Computed values

| Formula | Space group | System | Functional | Remark | Result | measured |
|---|---|---|---|---|---|---|
| orthorhombic ZnGeN2 | Pna21 | - | DFT (LDA) | - | hole effective mass (harmonic mean over directions) 0.493 m0 | - |
| fluorite-type Al2Cu | - | - | DFT (PBEsol) | - | a 5.729 Å; crystallographic density D_x 4.150 g cm⁻³; mean NN distance 2.481 Å; minimum first-shell coordination distance d_min of Al 2.481 Å; longest center-to-vertex distance in the Al coordination polyhedron 2.481 Å | Al2Cu (khatyrkite, I4/mcm): density 4.42 g/cm³ (calculated from X-ray cell, natural crystal with minor Zn) |
| SnGeO4 | I-4m2 | - | revTPSS | - | calculated band gap E_g 1.17 eV | - |
| LiAl3 | P63/mmc | - | DFT (r2SCAN) | - | crystallographic density D_x 2.287 g cm⁻³; mean NN distance 2.814 Å; a 5.642 Å; c-axis lattice parameter 4.629 Å; mean Al-site bond distance (CN = 12) 2.825 Å | - |
| NiPS4 | C2/m | - | DFT (LDA) | - | density of states within about 0.4 eV of the Fermi energy 0.501 states/eV per atom; maximum local spin moment 0.000 μB | - |
| CsCl-type RuAl | - | - | DFT (r2SCAN) | - | density of states within about 0.2 eV of the Fermi energy 0.746 states/eV per atom; average v_F 5.872 10⁵ m/s | - |
| Cu2TeSe | P-6m2 | - | MACE-MPA-0 (machine-learned potential) | doubtful: it relaxed to a cell whose proportions differ from the given one's by over 8% | C44 0.58 GPa | - |
| Ca2NiOsO6 | P21/c | - | PBE+U | - | cell volume per atom 11.7 Å³/atom | - |
| TlGaTeSe | Amm2 | - | DFT (PBE) | - | calculated band gap E_g 0.38 eV | - |
| MgFeO2 | R-3m | - | DFT (PBEsol) | - | net magnetization 1.00 μ_B/atom | - |
| SnMoSe4 | P-6m2 | fixed SnMoS4 cell | RPBE | - | density of states within about 0.2 eV of the Fermi energy 0.370 states/eV per atom | - |
| Ga2AlAs2Sb | Cm | -0.75% uniaxial deformation along [001] | PET-OMAD-S+D3(BJ) (machine-learned potential) | - | energy relative to the unstrained structure 0.245 meV atom⁻¹; tension-positive uniaxial stress -0.447 GPa | - |
| sinoite (Si2N2O) | - | +2% strain along [100], no Poisson relaxation | DFT (LDA) | - | lowest zone-centre optic mode frequency (negative when imaginary) 180.8 cm^-1 | - |
| CsRbOs4O12 | I-4m2 | - | DFT (PBE) | doubtful: it includes the strain energy of another functional's geometry | heat of formation -1.23 eV per atom | - |
| PtCoO2 delafossite | - | - | DFT (PBE) | doubtful | average v_F 5.437 10⁵ m/s | - |
| InBAl4N6 | P3m1 | - | PET-MAD-S 1.6 (machine-learned potential) | - | cell volume per atom 10.5 Å³/atom | - |
| HfZrTiO6 | Imm2 | - | r2SCAN+rVV10 | doubtful: it includes the strain energy of another functional's geometry | heat of formation -3.61 eV per atom | - |
| B2 CoFe | Pm-3m | - | SCAN | - | density of states within about 0.2 eV of the Fermi energy 0.343 states/eV per atom; average v_F 6.657 10⁵ m/s; spin polarisation of the electronic states near the Fermi level -21.91 %; maximum local spin moment 3.045 μB | ordered moment 2.9 μB (for Fe) |
| Mn3FeGe4 | R3 | - | MACE-MPA-0 (machine-learned potential) | without LO-TO splitting | highest Γ-point phonon frequency 249 cm^-1 | - |
| Na2HgFeF7 | Ima2 | - | DFT (r2SCAN) | - | net magnetization 0.00 μ_B/atom | - |
| HfZrO4 | I-4m2 | - | PET-OMat-S (machine-learned potential) | without LO-TO splitting | highest Γ-point phonon frequency 621 cm^-1 | - |
| ordered ZnS0.75Se0.25 | P3m1 | - | DFT (PBE) | - | calculated band gap E_g 1.68 eV | - |
| RhPtPb4 | I422 | - | DFT (PBE) | - | density of states within about 0.2 eV of the Fermi energy 0.569 states/eV per atom; shear modulus (VRH average) 23.77 GPa; Hill-averaged Young's modulus 64.62 GPa; C11 117.0 GPa; C12 54.19 GPa; C13 56.70 GPa | - |
| tetragonal zircon BiVO4 | - | P = 3 GPa | DFT (PBEsol) | - | a 7.232 Å; c-axis lattice parameter 6.388 Å; crystallographic density D_x 6.441 g cm⁻³; mean NN distance 1.818 Å; minimum first-shell coordination distance d_min of O 1.712 Å; longest center-to-vertex distance in the O coordination polyhedron 1.712 Å | BiVO4 (I41/amd) at ambient pressure: a = 7.305, c = 6.463 Å (300 K, synchrotron powder XRD); BiVO4 (dreyerite, I41/amd) at ambient pressure: density 6.25 g/cm³ (X-ray) |
| In3GaPAs3 | Pmm2 | +1.5% uniaxial deformation along [100] | LAK | - | cell volume per atom 27.8 Å³/atom | - |
| CoAg2Cu | P2/m | +1.6% biaxial strain parallel to (010) | EAM (force field) | - | cell volume per atom 14.9 Å³/atom | - |
| PdAg2Cu3Sn2 | Pm | - | TPSS | - | density of states within about 0.2 eV of the Fermi energy 0.312 states/eV per atom | - |
| NaYbSe2 | R-3m | - | DFT (PBE) | - | cell volume per atom 25.2 Å³/atom | volume 24.67 Å³/atom (298 K, diffraction) |
| HfZrNi2Al2 | Amm2 | -1% biaxial strain in the (001) plane | DFT (PBEsol) | - | longest center-to-vertex distance in the Zr coordination polyhedron 2.987 Å; (001) out-of-plane strain 0.844 % | - |
| Mo3TaCo12 | R-3m | - | SevenNet-0 (machine-learned potential) | - | cell volume per atom 11.8 Å³/atom | - |
| AuBiZr2O6 | P4/mmm | P = 6 GPa | PBE0 | - | calculated lowest direct band-gap energy E_dir 2.167 eV | - |
| ordered Mg0.25Zn0.75O | Amm2 | +1% uniaxial deformation along [100] | DFT (PBE) | - | calculated band gap E_g 1.33 eV | Mg0.25Zn0.75O (alloy, P63mc): band gap 3.83 eV (film, optical absorption) |